According to DFT-PBEsol, CsSnFBr$_2$ (P2$_1$/m) (at 6 GPa) has a calculated lowest direct bandgap of 2.778 eV. According to hybrid DFT (HSE06), Li$_3$SiF$_7$ (Cm) has a calculated lowest direct bandgap of 9.496 eV. At the B3LYP level, stannite Cu2ZnSiTe4 (I-42m) (+1.5% uniaxial strain along [110]) shows a calculated lowest direct bandgap of 1.184 eV, an energy relative to the unstrained structure of 1.315 meV/atom and an applied uniaxial stress (σ > 0 for tension) of 0.974 GPa. Measurements on unstrained Cu2ZnSiTe4 (stannite, I-42m) find a band gap of 1.47 eV (300 K, direct). According to HSE06+D3, calcium aluminum sulfide (CaAl$_2$S$_4$) (R$\bar{3}$m) (+3% shear strain between [1-100] and [0001]) has a calculated lowest direct bandgap of 2.777 eV, an energy relative to the unstrained structure of 0.661 meV/atom and a stress in shear of 0.324 GPa. Measurements on unstrained CaAl2S4 (Fddd) find a band gap of 4.83 eV (single crystal, 13 K, optical absorption). According to hybrid DFT (HSE06), magnesium tin telluride (Mg$_4$SnTe$_5$) (Immm) has a calculated lowest direct bandgap of 1.390 eV. At the TASK level, Al4P3As (Amm2) shows a calculated lowest direct bandgap of 2.349 eV. According to hybrid DFT (HSE06), strontium tin oxide (Sr$_2$SnO$_4$) (P2$_1$/m) has a calculated lowest direct bandgap of 4.117 eV. As measured, Sr2SnO4 (Cmce) has an optical gap of 4.6 eV (roughly, at an unstated temperature, by optical absorption). According to DFT-PBEsol, tetragonal beta-Bi$_2$O$_3$ has a calculated lowest direct bandgap of 1.431 eV. As measured, it has a band gap of 2.58 eV (β, tetragonal). According to hybrid DFT (HSE06), calcium aluminum tantalum oxide (Ca$_2$AlTaO$_6$) (R$\bar{3}$) has a calculated lowest direct bandgap of 5.853 eV. According to DD-RSH-CAM, rubidium potassium magnesium antimonide (RbKMg$_2$Sb$_2$) (P4mm) has a calculated lowest direct bandgap of 1.882 eV. At the DFT (LDA) level, copper indium gallium selenide (Cu$_2$InGaSe$_4$) (I$\bar{4}$) shows a calculated lowest direct bandgap of 1.560 eV. According to SCAN, MgHg$_2$SSe$_2$ (Cmc2$_1$) has a calculated lowest direct bandgap of 0.629 eV. At the GW (G0W0 from HSE06) level, potassium thallium sulfide (KTlS) (P3m1) shows a calculated lowest direct bandgap of 2.829 eV. At the SCAN0 level, Al$_4$Te$_4$BrClI$_2$ (P1) shows a calculated lowest direct bandgap of 3.728 eV. At the hybrid DFT (HSE06) level, MgZnHg4Se4Te2 (Cm) (at 4 GPa) shows a calculated lowest direct bandgap of 0.921 eV. According to HSE06+D3(BJ), bismuthinite (Bi$_2$S$_3$) (Pnma) has a calculated lowest direct bandgap of 2.063 eV. Experiment gives Bi2S3 (Pnma) a smallest direct gap of 1.7 eV (electrodeposited film). At the hybrid DFT (HSE06) level, In$_2$Al$_5$Sb$_4$As$_3$ (R3m) shows a calculated lowest direct bandgap of 1.044 eV. According to hybrid DFT (HSE06), strontium zirconium oxide (SrZrO$_3$) (R$\bar{3}$c) has a calculated lowest direct bandgap of 5.411 eV. At the hybrid DFT (HSE06) level, Te3SeO8 (C2) (at 4 GPa) shows a calculated lowest direct bandgap of 4.345 eV. According to DFT (LDA), MgCdZnS3 (R3m) (-1% uniaxial strain along [11-20]) has a calculated lowest direct bandgap of 1.523 eV. According to MGGAC, AuBO$_2$ (Cc) (on the lattice of AgBO2) has a calculated lowest direct bandgap of 1.112 eV. At the DD-RSH-CAM level, SnSiO4 (I-4) (-3.6% uniaxial strain along [100]) shows a calculated lowest direct bandgap of 8.335 eV. At the PBE0 level, wurtzite InN (P6$_3$mc) (-1.6% uniaxial strain along [11-20]) shows a calculated lowest direct bandgap of 1.333 eV, an energy relative to the unstrained structure of 2.316 meV/atom and an applied uniaxial stress (σ > 0 for tension) of -2.853 GPa. Experimentally, unstrained InN (P63mc) has a band gap of 0.7 eV (photoluminescence). According to hybrid DFT (HSE06), ordered BeSe$_{0.4}$Te$_{0.6}$ (I$\bar{4}$m2) (at 6 GPa) has a calculated lowest direct bandgap of 2.461 eV. According to DFT (LDA), ordered In$_{0.4}$Al$_{0.6}$As (I$\bar{4}$m2) (at 4 GPa) has a calculated lowest direct bandgap of 1.222 eV. According to AM05, Na₂PSe₄Tl (I-42m) has a calculated lowest direct bandgap of 1.919 eV. At the evGW0@r2SCAN level, SrHN (Pnma) shows a calculated lowest direct bandgap of 3.731 eV. According to DFT (LDA), CaSnF6 (P312) (at 16 GPa) has a calculated lowest direct bandgap of 5.807 eV. According to PBEsol+D3, trigonal AgC$_2$N$_3$ (+3% uniaxial strain along [1-100], other dimensions held) has a calculated lowest direct bandgap of 3.394 eV. At the DFT (r2SCAN) level, Zn$_3$Al$_2$S$_5$Se (R3) (-1.5% biaxial strain in the (0001) plane) shows a calculated lowest direct bandgap of 3.071 eV. At the rMGGAC level, ordered Ga$_{0.5}$Al$_{0.5}$N (Pmn2$_1$) (remark: doubtful: the run may have ended in a false, metastable or unconverged electronic or spin state) shows a calculated lowest direct bandgap of 3.781 eV. At the hybrid DFT (HSE06) level, CdZn4Te5 (P3m1) (-2% biaxial strain in the (0001) plane) shows a calculated lowest direct bandgap of 1.789 eV.